First-principles data

DFT (r2SCAN) gives IrNiCu [I4mm] an enthalpy of formation of 0.12 eV atom⁻¹.

hybrid DFT (HSE06) predicts that Zn2CdHg3O6 [P1] has an enthalpy of formation of -0.72 eV atom⁻¹.

hybrid DFT (HSE06) predicts that strontium aluminum niobate (Sr2AlNbO6) [I4/m] (remark: doubtful) has an enthalpy of formation of -3.15 eV atom⁻¹.

SG4 predicts that stannite Cu2HgSnSe4 has an enthalpy of formation of -0.24 eV atom⁻¹.

hybrid DFT (HSE06) predicts that Ir2AgAuSn8 [I4/mmm] has an enthalpy of formation of -0.16 eV atom⁻¹.

DFT (PBEsol) predicts that LaNi2Ga [R-3m] has an enthalpy of formation of -0.51 eV atom⁻¹.

DFT (LDA) gives InGa3Al4P8 [R3m] an enthalpy of formation of -0.49 eV atom⁻¹.

optB88-vdW predicts that Au2AgPd3In2 [C222] (remark: doubtful: it includes the strain energy of another functional's geometry) has an enthalpy of formation of -0.27 eV atom⁻¹.

hybrid DFT (HSE06) predicts that TaNiSi [P-62m] (remark: doubtful: it includes the strain energy of another functional's geometry) has an enthalpy of formation of -0.65 eV atom⁻¹.

DFT (r2SCAN) gives Ca3W2As6 [I4/mmm] an enthalpy of formation of -0.52 eV atom⁻¹.

LAK gives La3CuAl3Si2 [P-62m] an enthalpy of formation of -0.55 eV atom⁻¹.

MACE-MPA-0 (machine-learned potential) gives MoIr [Cmmm] an enthalpy of formation of -0.20 eV atom⁻¹.

PET-OMat-S+D3(BJ) (machine-learned potential) gives copper indium sulfide (CuInS2) [P3m1] an enthalpy of formation of -0.48 eV atom⁻¹. Experimentally, CuInS2 (I-42d) has a formation enthalpy of -221.7 kJ/mol.

hybrid DFT (HSE06) predicts that Ta10VCr [C2/m] has an enthalpy of formation of 0.11 eV atom⁻¹.

SG4 gives GaAl2P3 [Immm] an enthalpy of formation of -0.26 eV atom⁻¹.

PET-MAD-S 1.6 (machine-learned potential) predicts that stannite Ag2CdSnSe4 has an enthalpy of formation of -0.41 eV atom⁻¹. Experimentally, Ag2CdSnSe4 (orthorhombic, Cmc21) has a formation enthalpy of -300.8 kJ/mol (298 K, EMF).

DFT (PBEsol) gives BAl3P2Sb2 [Cm] an enthalpy of formation of -0.05 eV atom⁻¹.

PBEsol+D3(BJ) predicts that InSbSeTe2 [C2/m] (remark: doubtful: it includes the strain energy of another functional's geometry) has an enthalpy of formation of -0.21 eV atom⁻¹.

DFT (PBEsol) predicts that Sc2IrAg [Fm-3m] has an enthalpy of formation of -0.66 eV atom⁻¹.

DFT (PBEsol) predicts that Ti4In3 [P6/mmm] has an enthalpy of formation of -0.06 eV atom⁻¹.

PET-OMat-S (machine-learned potential) predicts that GaAl6P7 [R3m] has an enthalpy of formation of -0.60 eV atom⁻¹.

SCAN+rVV10 gives BiSb3Te6 [Pm] an enthalpy of formation of -0.11 eV atom⁻¹.

DFT (PBEsol) gives VW [Fd-3m] an enthalpy of formation of -0.09 eV atom⁻¹.

WC gives ScPdCuZn [F-43m] an enthalpy of formation of -0.52 eV atom⁻¹.